Lu2Be2O5 (C2/c) / hybrid DFT (HSE06) / energy of formation -3.19 eV per atom
SrAlPbH (R-3m) / r²SCANh / volume 24.6 Å³ per atom
Li3YBi2 (P-3m1) / DFT (r2SCAN) / net moment 0.00 μB per atom
LiBaCl3 (Cmcm) / hybrid DFT (HSE06) / calculated band gap 5.93 eV
Lu3O3(BO3) (C2/m) / r²SCAN+rVV10 / energy of formation -3.59 eV per atom
PbMnO2 (Pnma) / r²SCAN+U / net moment 0.00 μB per atom
Ta2Mo2Fe3 (P6/mmm) / DFT (r2SCAN) / volume 14.3 Å³ per atom
Sb2O3 (Pccn) / an optimally tuned hybrid with spin-orbit coupling / calculated band gap 3.33 eV [experimental value: band gap 3.32 eV (powder, UV-Vis diffuse reflectance)]
RbLaTiO4 (P4/nmm) / hybrid DFT (HSE06) / energy of formation -3.07 eV per atom
TaTeSe (Cm) / rev-vdW-DF2 / energy of formation -0.56 eV per atom
BeMnN2 (I-42d) / DFT (r2SCAN) / energy of formation -0.60 eV per atom
Ca2AuBi (Amm2) / r²SCAN+rVV10 / energy of formation -0.86 eV per atom
OH2BrCl3 (Cm) / optB86b-vdW / density 2.40 g/cm³ / energy above competing phases 55 meV/atom
NaAg5I6 (P3m1) / HSE06+D3 / calculated least direct gap 2.73 eV / density 5.76 g/cm³
rock-salt SrO (Fm-3m) / G0W0 with the Bethe-Salpeter equation (from r²SCAN) / energy of the lowest direct exciton by G0W0 and the Bethe-Salpeter equation 5.24 eV / calculated binding energy of the exciton that the optical gap counts 0.50 eV
KTlCl2 (P4/mmm), gap: HSE06, wavelength: 589, thickness: 500 / r²SCAN+rVV10 with independent particles and HSE06's gap, where absorption reaches 1 per μm / photon energy at which absorption reaches 1 per μm 3.43 eV
cubic MoC (Fm-3m) / DFT-PBE / shear modulus 153 GPa / Young's modulus 399 GPa
RbVF3 (Pm-3m) / r²SCAN+rVV10 / largest atomic moment 2.25 μB / magnetisation 0.00 T / lead of parallel spins over the best other order -46 meV per magnetic atom
Th2AsON (I-4m2) / hybrid DFT (HSE06) / calculated band gap 1.31 eV
Mn2ZnP2 (P4_2/nmc) / DFT (r2SCAN) / energy of formation -0.45 eV per atom
Cs3NiO2(O2)2 (C2/c) / r²SCAN+U / calculated band gap 0.54 eV
La2ScGe2 (P4/mbm) / DFT (r2SCAN) / largest atomic moment 0.20 μB / magnetisation 0.05 T / size of the spin polarisation at Fermi level 13 % / lead of parallel spins over the best other order 8 meV per magnetic atom
TlOBr (R-3m) / r²SCAN+rVV10 / energy above competing phases 25 meV/atom
La2SiO4Se (P2/c) / DFT-PBE / volume 17.1 Å³ per atom